Calculated properties

The (11-20) surface of MgZnO2 (space group P3m1) (8.2 Å film) was studied in DFT-LDA (remark: doubtful: it includes the strain energy of another functional's geometry), where its surface energy per unit area equals 1.43 J/m2. Within r2SCAN meta-GGA, a (100)-oriented surface of tellurium (Te) (space group Cmmm, #65) (t_film = 4.5 Å) (remark: doubtful: it includes the strain energy of another functional's geometry) is found to have a surface energy per unit area of 0.42 J/m2. Within HSE06@PBE, a (100)-oriented surface of gallium niobate (GaNbO4) (space group C2/m, #12) (t_film = 17.9 Å) is found to have a calculated bandgap energy of 5.37 eV. Within DFT (PBEsol), Ni2GeSi (space group Pmc21) (remark: without LO-TO splitting) is found to have a highest optical phonon frequency at Γ of 382 cm⁻¹. Cd2InGa3O8 (space group R-3m) was studied in DFT (PBE), where its cell length a equals 6.208 angstrom and its unit cell dimension c equals 15.71 angstrom. A Br atom occupying a Te lattice site (Br_Te) in SnPtS2Te2 (space group P2/m, #10) (12.5% Br-doped) was studied in DFT-LDA, where its DOS within ~0.4 eV of EF equals 0.318 states/eV per atom. Zn2Ge2AsP3 (space group C2, #5) was studied in DFT (PBE), where its K0 equals 70 GPa. A (001)-oriented surface of scheelite-type lead tungstate (space group I41/a, #88) (t_film = 6.0 Å) was studied in SevenNet-0 (machine-learned potential), where its surface energy per unit area equals 0.20 J/m2. Within HSE06@PBE, a (010)-oriented surface of AlGa5P6 (space group Cm, #8) (t_film = 17.5 Å) is found to have a calculated bandgap energy of 1.80 eV. A (110)-oriented surface of double perovskite BYNO (t_film = 9.0 Å) was studied in DFT (PBE), where its calculated bandgap energy equals 2.36 eV. In the lab, bulk Ba2YNbO6 (Fm-3m) shows a band gap of 3.8 eV (powder, diffuse reflectance). Within PET-OMAD-S (machine-learned potential), Li substituting for Cu in ScCu2 (space group I4/mmm) (1 in 18) is found to have a substitutional energy of 0.52 eV. Within DFT (PBE), a (001)-oriented surface of MgHg2 (space group C2/m, #12) (t_film = 13.5 Å) (remark: doubtful: the cells may differ in a second way, such as a distortion that only some of them made, so their differences needn't come from the stated change) is found to have a work function Φ of 2.69 eV. Within HSE06@PBE, a sheet of Janus SnSSe (space group P3m1) (3 layers) (remark: doubtful) is found to have a VBM depth below vacuum of 6.10 eV. Mg2ZnO3 (space group P-3m1, #164) (+1.2% biaxial strain in the (0001) plane ({111} of the parent cubic lattice)) was studied in PBE0@PBE, where its calculated width of the largest electronic gap close to EF equals 5.880 eV and its calculated highest occupied to lowest unoccupied eigenvalue gap equals 5.880 eV. ZnCdTe2 (space group P-4m2) was studied in B3LYP, where its calculated bandgap energy equals 1.91 eV. Within r2SCAN meta-GGA, a (100)-oriented surface of D022 Ni3Nb (t_film = 3.6 Å) (remark: doubtful: it includes the strain energy of another functional's geometry) is found to have a surface energy per unit area of 2.76 J/m2. Within HSE06 hybrid DFT, B substituting for C in a sheet of C (12.5% B) (remark: doubtful: the moment doesn't fit the electron count, so bands are partly filled on this k-mesh) is found to have a calculated width of the largest electronic gap close to EF of 0.281 eV, a calculated highest occupied to lowest unoccupied eigenvalue gap of 0.000 eV, a net spin magnetic moment per cell of 0.556 μ_B and a max. atomic spin moment ms of 0.143 μ_B. Within r2SCAN meta-GGA, a neutral Sc-site vacancy (V_Sc) in Sc2BC2 (space group I4/mmm, #139) (25-site supercell) is found to have a DOS within ~0.4 eV of EF of 0.323 states/eV per atom. NbMoC2 (space group P-3m1, #164) was studied in PET-MAD-S 1.6 (machine-learned potential), where its formation enthalpy equals -0.13 eV atom⁻¹. LaY5Al2O12 (space group Cm, #8) was studied in r2SCAN meta-GGA, where its mean interatomic distance between lanthanum and its 7 nearest neighbouring atoms equals 2.446 angstrom and its mean interatomic distance between yttrium and its 7 nearest neighbouring atoms equals 2.370 angstrom. Within PET-MAD-S 1.6 (machine-learned potential), γ-copper(I) bromide (space group F-43m, #216) is found to have a K0 of 53 GPa. Experiment gives it a bulk modulus of 36.6 GPa (powder, high-pressure neutron diffraction). Within MACE-MPA-0+D3(BJ) (machine-learned potential), a free-standing 2D crystal of bulk Janus 3R-MoSSe (4-layer) is found to have a cleavage energy of 0.58 J/m2. Within DFT (PBEsol), a neutral Ge-site vacancy (V_Ge) (site 4 of 4) in GeSi2 (space group Cm, #8) (germanium-rich, 36 atoms/cell) (remark: doubtful: it includes the strain energy of another functional's geometry) is found to have a ΔEf of 3.38 eV. A (11-20)-oriented surface of HfSe (space group P-6m2, #187) (t_film = 3.5 Å) was studied in DFT-LDA, where its calculated bandgap energy equals 0.00 eV. A neutral N-site vacancy (V_N) (next to 3 Ge) in ordered Ge1.5Si1.5N4 (space group P-6, #174) (28-site supercell) was studied in DFT (PBEsol), where its average nearest-neighbor outward relaxation at the defect site equals -0.113 angstrom and its maximum displacement of a host atom from its unrelaxed position equals 0.113 angstrom. Within PET-OMat-S (machine-learned potential), a neutral C-site vacancy (V_C) (site 3 of 4) in SnSi5C4Ge2 (space group P3m1, #156) (36-atom supercell, elemental reference states) is found to have a ΔEf of 2.44 eV. A (100)-oriented surface of Zn2CdS3 (space group Cmc21, #36) (t_film = 17.8 Å) was studied in SevenNet-l3i5 (machine-learned potential), where its surface energy per unit area equals 0.35 J/m2. A (10-10)-oriented surface of η-MgZn2 (t_film = 13.4 Å) was studied in DFT (PBEsol), where its work function Φ equals 3.96 eV. Within AM05, a (001)-oriented surface of K2SnTe3 (space group Cmce, #64) (t_film = 13.3 Å) is found to have an electron affinity (EA) of 3.86 eV. Within HSE03, ordered W0.5Mo0.5O2 (space group P-6m2, #187) is found to have a calculated width of the largest electronic gap close to EF of 0.798 eV and a calculated highest occupied to lowest unoccupied eigenvalue gap of 0.798 eV. Within PBE+D3(BJ), a sheet of LaYTe6 (space group Amm2) (2 layers) is found to have an average nearest-neighbor distance ⟨dNN⟩ of 3.131 angstrom, a thickness t measured between outermost atomic centres of 22.11 angstrom and a mean layer spacing of 12.84 angstrom. Hf3ZrCN (space group Amm2) was studied in r2SCAN meta-GGA, where its DOS within ~0.2 eV of EF equals 0.433 states/eV per atom.